First-principles data

| compound | symmetry | system | theory | remark | result | experimental value |
|---|---|---|---|---|---|---|
| HgZnSn2Sb4 | #82 | - | WC | - | shear modulus (Hill average) 20.09 GPa; Young's modulus (Hill average) 52.79 GPa; elastic constant C11 64.90 GPa; elastic constant C12 38.26 GPa; elastic constant C13 38.41 GPa | - |
| Ti2TaAl9 | #12 | (100) surface, film thickness 20.5 Å | BEEF-vdW | doubtful: it includes the strain energy of another functional's geometry | surface energy 1.7 J/m2 | - |
| HgSe | P42/mnm | Ga substituting for Hg, 1 in 16 | HSE06 | - | calculated gap between filled and empty levels 0.000 eV | - |
| Sc4Ga3Ge | Pmm2 | - | LDA | - | density of states within about 0.4 eV of the Fermi level 0.739 states/eV per atom | - |
| LaY3O6 | #146 | neutral Li at an interstitial site (Li_i), vs. pure elements, 30 atoms/cell | PBEsol | - | formation energy 1.6 eV | - |
| CuZnAs | #36 | - | LDA | - | density of states within about 0.4 eV of the Fermi level 0.092 states/eV per atom | - |
| CsCo2P2 | #139 | (100) surface, film thickness 5.5 Å | r2SCAN | - | work function 3.5 eV | - |
| Lu2Si2O7 | C2/m | Ag substituting for Lu, 1 in 6 | GAM | - | calculated widest gap near the Fermi level 3.958 eV; calculated gap between filled and empty levels 0.549 eV | undoped Lu2Si2O7 (C2/m): optical gap 7.15 eV (10 K, exciton peak in synchrotron VUV luminescence excitation) |
| SrHfP2 | #160 | (11-20) surface, film thickness 11.5 Å | r2SCAN | - | electron affinity 3.3 eV | - |
| CaMgYZn | #216 | (110) surface, film thickness 5.2 Å | LDA | - | work function 3.3 eV | - |
| K3BAs2 | C2/c | P substituting for As, 1 in 8 | r2SCAN | - | substitution energy -0.1 eV | - |
| Ba2ZnAsSb | #11 | (100) surface, film thickness 14.9 Å | r2SCAN | - | electron affinity 2.4 eV | - |
| Mg2Si | Pnma | (010) surface, 4.2 Å film | LDA | doubtful: it includes the strain energy of another functional's geometry | surface energy 0.8 J/m2 | - |
| La2ZnTiO6 | #14 | Cl on the O site (Cl_O) (site 3 of 3), site fraction 1/24 | r2SCAN | - | net spin moment of the cell 1 μB; largest spin moment on one atom 0.613 μB | - |
| YAgSSe | #4 | As on the Se site (As_Se), site fraction 1/8 | PBEsol | - | lattice constant a 4.154 Å; lattice constant b 6.521 Å; lattice constant c 6.556 Å; mean distance from the doped site to its 5 nearest neighbours 2.747 Å; change in volume per atom -0.105 % | - |
| Ba2BiSbO6 | C2/m | (010) surface, 9.0 Å film | HSE06 | - | calculated smallest direct gap 1.706 eV | - |
| Cs2Sr2PAs | #99 | - | HISS | - | calculated widest gap near the Fermi level 1.977 eV; calculated gap between filled and empty levels 1.977 eV | - |
| MgTi2C | #194 | - | PBEsol | - | bulk modulus 102 GPa | - |
| PtAu8Ag6 | #148 | neutral antisite Ag on the Au sublattice (Ag_Au) (next to 6 Ag and 7 Au), vs. pure elements, 30 atoms/cell | PBEsol | - | formation energy 0.0 eV | - |
| CaRhN | P4/mmm | - | N12 | - | density of states within about 0.2 eV of the Fermi level 0.461 states/eV per atom; mean Fermi velocity 6.111 10⁵ m/s | - |
| Ni7Cu2 | P-62m | neutral Ni-on-Cu antisite, 27-atom cell, Cu-rich | SOGGA | doubtful: it includes the strain energy of another functional's geometry | formation energy -0.1 eV | - |
| AgCl | #136 | (100) surface, film thickness 7.1 Å | HSE06 | - | calculated smallest direct gap 2.992 eV | bulk AgCl (Fm-3m): smallest direct gap 5.15 eV |
| NbMoAl6 | C2/m | (010) surface, 3.9 Å film | SevenNet-0 (machine-learned potential) | - | surface energy 1.7 J/m2 | - |
| SnGeSi2Se8 | #5 | neutral Se-site vacancy (V_Se) (site 3 of 4), 48 atoms per supercell | HSEsol | - | calculated widest gap near the Fermi level 2.340 eV; calculated gap between filled and empty levels 2.340 eV | - |